First-principles data

Crystal  Space group  System  Functional  Formation energy [eV per atom]  experimental value
PdB2O4  I-42d  -  r²SCAN  -1.99  -
barium tungsten oxide (Ba3W2O9)  R-3c  -  r²SCAN  -2.92  -
cesium molybdenum oxide (Cs2Mo3O10)  C2/c  -  HSE06  -2.06  formation enthalpy -3077 kJ/mol, or -2.126 eV/atom (monoclinic, powder, 298.15 K, solution calorimetry)
yttrium copper silicide (YCu5Si3)  Pnma  -  r²SCAN  -0.33  -
Ti18Si36As  Cm  no spin  r²SCAN  -0.44  -
Ba2CaC6O6N6  R-3  -  r²SCAN  -1.38  -
Li2CdGeO4  Pmn21  -  r2SCAN+rVV10  -1.97  -
Sr2CuGaO3S  P4/nmm  -  r²SCAN  -2.21  -
In7AlAs8S32  I-4  -  HSEsol  -0.31  -
α-GeSe  -  -  HSE06+D3  -0.27  formation enthalpy -50.3 kJ/mol (298.15 K, fluorine combustion calorimetry)
nickel niobium oxide (NiNb2O6)  P42/mnm  -  HSE06  -2.48  -
antiperovskite Ni3CdN  -  -  LDA  -0.24  -
strontium lanthanum aluminum oxide (SrLaAl3O7)  Cmm2  -  r²SCAN  -3.44  -
ZrHg2 intermetallic  I4/mmm  -  r²SCAN  -0.15  -
Ni3Ti-type HfPd3  -  -  r2SCAN+rVV10  -0.89  formation enthalpy -354 kJ/mol (powder, direct synthesis calorimetry)
ordered In0.25Ga0.75Sb  P-43m  -  r2SCAN+rVV10  -0.19  -
CaW53 intermetallic  Pm-3m  spin-paired calculation  r²SCAN  0.07  -
ScSbO4  Cmmm  -  r2SCAN+rVV10  -2.62  -
lithium zirconium sulfide (LiZrS2)  R3m  -  r²SCAN  -1.71  -
MoCr7  R-3m  no spin  r²SCAN  0.28  -
strontium tin oxide (Sr6SnO8)  Fm-3m  -  r²SCAN  -2.79  -
Pd6PtZn2 intermetallic  P42/mnm  -  r²SCAN  -0.32  -
MgRhIn4 intermetallic  I4/mcm  -  r2SCAN+rVV10  -0.30  -
GaSiSe  R-3m  -  r²SCAN  -0.46  -
scandium zirconium oxide (Sc3ZrO6)  P21/m  -  r2SCAN+rVV10  -3.74  -
plutonium zirconium oxide (Pu6ZrO12)  R-3  -  r²SCAN  -3.57  -
potassium gadolinium zinc telluride (KGdZnTe3)  Cmcm  -  r²SCAN  -1.27  -
Ti6SnBi intermetallic  Amm2  -  r²SCAN  -0.24  -
hafnium aluminum carbide (Hf4AlC2)  Cmcm  -  PBEsol  -0.68  -
CeBi2O4Se  P4/mmm  -  r2SCAN+rVV10  -2.09  -
Mn3Pt7 intermetallic  Cmmm  -  r²SCAN  -0.56  -
Ti5N2  C2/c  -  PBEsol  -1.22  -